First-principles data

[DD-r2SCANH] BeZnSeTe in #25, +3.6% uniaxial strain along [001]: calculated minimum direct energy gap = 2.576 eV
[PBEsol] zincblende cadmium selenide, -2.4% uniaxial strain along [111]: calculated minimum direct energy gap = 0.409 eV [experimental value: unstrained CdSe (sphalerite, F-43m): band gap 1.7 eV (300 K, direct)]
[HSE06] wurtzite zinc oxide in #186, +1.6% biaxial strain in the (11-20) plane: calculated minimum direct energy gap = 2.240 eV [experimental value: unstrained ZnO (wurtzite, P63mc): band gap 3.37 eV]
[SCAN0] Ga3AlAsSb3 in #25, +1.2% biaxial strain in the (100) plane: calculated minimum direct energy gap = 1.389 eV
[HSE06] CsKCaBrI3 in #44, on the lattice of CsRbCaBrI3: calculated minimum direct energy gap = 4.782 eV
[HSEsol] Sr3AsCl3 in #221: calculated minimum direct energy gap = 2.356 eV
[PBEsol] Ca2AlNbO6 in I4/m: calculated minimum direct energy gap = 3.473 eV
[PBEsol] CdZnSSe in R3m, on the lattice of HgZnSSe: calculated minimum direct energy gap = 1.030 eV [experimental value: Cd0.5Zn0.5S0.5Se0.5 (wurtzite, P63mc): band gap 2.45 eV (film, 300 K, optical transmission)]
[evGW0@r2SCAN] α-vanadium pentoxide, +4.5% uniaxial strain along [010]: calculated minimum direct energy gap = 4.266 eV [experimental value: unstrained V2O5 (Pmmn): smallest direct gap 2.3 eV (powder, diffuse reflectance)]
[PBEsol] KLaTi2O6 in #12, -1% uniaxial strain along [010]: calculated minimum direct energy gap = 3.502 eV
[HSE06] BaAs in P-62m: calculated minimum direct energy gap = 1.139 eV
[DD-r2SCANH+SOC] SrGeF6 in Fm-3m: calculated minimum direct energy gap = 13.46 eV
[TASK] Al3PAs2 in Imm2, -1.5% biaxial strain in the (001) plane: calculated minimum direct energy gap = 2.502 eV
[B3LYP+SOC] cadmium oxide (CdO) in #160, -1% uniaxial strain along [0001]: calculated minimum direct energy gap = 1.358 eV, strain energy = 0.423 meV atom⁻¹, axial stress under uniaxial loading (tensile positive) = -0.804 GPa [experimental value: unstrained CdO (rocksalt, Fm-3m): smallest direct gap 2.3 eV (optical band gap)]
[HISS] chalcopyrite BeGeAs2: calculated minimum direct energy gap = 1.982 eV
[HISS+SOC] ordered AlP0.2As0.8 in #44: calculated minimum direct energy gap = 2.355 eV, hole conductivity effective mass (directional harmonic mean) = 0.285 mₑ
[CAM-B3LYP+SOC] Li2CdPbO4 in I-42m: calculated minimum direct energy gap = 4.924 eV
[LDA] BaMgAu2V2O8 in #147: calculated minimum direct energy gap = 2.135 eV
[HSE06] SnGe5S2Te4 in #8, -2% uniaxial strain along [100] (remark: doubtful: the cells may differ in a second way, such as a distortion that only some of them made, so their differences needn't come from the stated change): calculated minimum direct energy gap = 0.556 eV, strain energy = -2.793 meV atom⁻¹, axial stress under uniaxial loading (tensile positive) = 1.431 GPa
[r2SCAN0] CaSc2ZrO6 in #146, +3.6% shear strain between [11-20] and [0001]: calculated minimum direct energy gap = 7.305 eV
[DD-r2SCANH] rhombohedral tungsten disulfide: calculated minimum direct energy gap = 2.362 eV [experimental value: smallest direct gap 2.06 eV (3R, 77 K, A exciton transition energy, exciton binding not added)]
[HSE03] LaZnPO in #166, -4.5% uniaxial strain along [11-20], other dimensions held: calculated minimum direct energy gap = 1.856 eV, strain energy = 22.78 meV atom⁻¹, axial stress under uniaxial loading (tensile positive) = -9.069 GPa [experimental value: unstrained LaZnPO (P4/nmm): band gap 1.5 eV (approximate)]
[evGW0@r2SCAN] Cu2CdSiS2Te2 in #42, at 2 GPa: calculated minimum direct energy gap = 1.147 eV
[HSE06] MgGeSe2 in #166: calculated minimum direct energy gap = 1.544 eV